Simulation summary

Q: What does r2SCAN+D4 give for the (11-20) surface of TeI (P-3m1)?
A: The surface energy σ is 0.3 J m-2.

Task: estimate the HSE06 (on a learned potential's structures, which DFT didn't relax again where its forces were small, with any size correction from that potential's own relaxations, and in HSE06's lattice) result for orthorhombic HfAl2O5 (Cmcm, No. 63) (ion: Cu, by: interstitial, directions: 1) (remark: here with no correction for the supercell's size).
Answer: E_m (Cu_i, lowest-barrier path, HSE06) 0.78 eV

Task: estimate the r²SCAN result for orthorhombic Ru3Ba4O10 (Cmce, No. 64).
Answer: density 6.69 g/cc, energy above the convex hull of competing phases -13 meV/atom and cohesive energy E_c 5.43 eV/atom

Task: estimate the r²SCAN result for interstitial H (H_i) in AlGdO3 perovskite (Pnma, No. 62).
Answer: change in cell volume induced by one extra hydrogen atom 5.5 Å3 and change in total magnetic moment of the cell on adding one H atom 0.05 Bohr magnetons

Task: estimate the r2SCAN+rVV10 result for monoclinic NaNH3I (P21/m, No. 11).
Answer: bulk modulus B 11 GPa

Q: What does r²SCAN give for monoclinic NiCaGe(100) (P21/c, No. 14) (spin-unpolarized)?
A: The work function Φ is 2.8 eV.

Task: estimate the r²SCAN result for rhombohedral LiSiB6 (R-3m, No. 166).
Answer: average volume per atom 9 Å3/atom

Task: estimate the r²SCAN result for triclinic TiSc4Pb2O12 (P-1, No. 2).
Answer: formation energy from the elements -2.8 eV/atom

Q: What does r2SCAN+D4 give for rhombohedral YLu2C (R-3m, No. 166)?
A: The density is 7.98 g/cc, the energy above the convex hull of competing phases is 8 meV/atom and the DOS at E_F is 0.45 per eV per atom.

Q: What does HSE give for FeAlVO4 (Imma)?
A: The theoretical smallest direct gap is 1.14 eV.

Q: What does r²SCAN give for KBaTi4Si8O24 (C2/m)?
A: The bulk modulus B is 84 GPa.

Q: What does r2SCAN+rVV10 give for tetragonal Be4CdTe5(100) (I-4m2, No. 119)?
A: The surface energy σ is 0.5 J m-2.

Q: What does r²SCAN give for monoclinic PbLiB5O10 (P21/c, No. 14)?
A: The magnetization M is 0.0 Bohr magnetons per atom.

Q: What does r2SCAN+U give for orthorhombic CoNi2Bi3O8 (Pmc21, No. 26)?
A: The average volume per atom is 13 Å3/atom.

Task: estimate the HSE result for BaMg3CdTe5 (P213).
Answer: theoretical smallest direct gap 2.66 eV

Task: estimate the r²SCAN result for tetragonal Bi4Sr9O3 (I4mm, No. 107).
Answer: magnetization M 0.0 Bohr magnetons per atom

Experimentally, Na3As (P63/mmc) has a volume of 25.17 Å³/atom (diffraction).
Q: What does r2SCAN+rVV10 give for hexagonal Na3As (P63/mmc, No. 194)?
A: The average volume per atom is 24 Å3/atom.

Task: estimate the HSE result for triclinic Na23LiGe2Si9O36 (P1, No. 1).
Answer: average volume per atom 13 Å3/atom

Q: What does r2SCAN+U give for Ba2CePtO6 (Fm-3m)?
A: The density is 7.80 g/cc and the energy above the convex hull of competing phases is -53 meV/atom.

Q: What does r2SCAN+rVV10 give for the (101) surface of Pb4Pt3Sn5O24 (P2) (remark: may be polar)?
A: The surface energy σ is 1.6 J m-2.

Task: estimate the r²SCAN result for hexagonal CuIr (P63/mmc, No. 194) (spin-unpolarized).
Answer: average volume per atom 13 Å3/atom

Task: estimate the HSE result for orthorhombic La2BaO4 (Pnma, No. 62).
Answer: magnetization M 0.0 Bohr magnetons per atom

Task: estimate the r²SCAN result for rhombohedral Zr3SrN4(01-18) (R-3m, No. 166).
Answer: surface energy σ 1.2 J m-2

Q: What does the study of adsorption in HSE06+D4 (starting from r2SCAN's structures) give for the (001) surface of CuAg5Zn4Al2 (Pmm2)?
A: The adsorption energy of hydrogen from HSE06 with the D4 dispersion correction is -0.01 eV, the ΔE_ads(CO) at the HSE06-D4 level is -0.67 eV and the E_ads(H) − E_ads(CO) (HSE06+D4) is 0.66 eV.

Task: estimate the r²SCAN result for tetragonal Bi2K4H (P42/mbc, No. 135) (remark: the magnetic order is undecided).
Answer: maximum magnetic moment on an individual atom 0.16 Bohr magnetons, magnetic polarization J 0.04 T, magnitude of the spin polarisation P at the Fermi energy 63 % and energy advantage of parallel spin alignment over the best alternative arrangement 1 meV per magnetic atom

Task: estimate the r²SCAN result for orthorhombic TiRaO3(120) (Pbcm, No. 57).
Answer: surface energy σ 0.6 J m-2

Q: What does r2SCAN, against HSE06's band edges give for interstitial H (H_i) in rhombohedral ZnMgTeSe (R3m, No. 160)?
A: The position of the defect's donor level below E_CBM is 1.45 eV, the deepest defect transition level, from the nearer of the VBM and CBM is 0.83 eV, the defect acceptor level above the valence band edge is 0.83 eV and the formation energy of H_i⁺ at the VBM is 1.23 eV.

Q: What does r²SCAN give for cubic V3HfNiNa3O12 (Ia-3, No. 206)?
A: The formation energy from the elements is -2.6 eV/atom.

Q: What does r²SCAN give for rhombohedral ZrBaP2 (R-3m, No. 166)?
A: The density is 4.82 g/cc, the energy above the convex hull of competing phases is 39 meV/atom, the cohesive energy E_c is 4.98 eV/atom and the DOS at E_F is 0.12 per eV per atom.

Task: estimate the DD-r2SCANH with spin-orbit coupling result for RbKF2 (P63/mmc).
Answer: theoretical VBM–CBM gap 11.5 eV

Q: What does r²SCAN give for triclinic MgGe28MoTe6Se24 (P1, No. 1)?
A: The rigidity modulus is 17 GPa and the Young's modulus is 41 GPa.

Q: What does r²SCAN give for tetragonal OsCaNa2N4 (I-42m, No. 121)?
A: The density is 4.20 g/cc and the cohesive energy E_c is 4.31 eV/atom.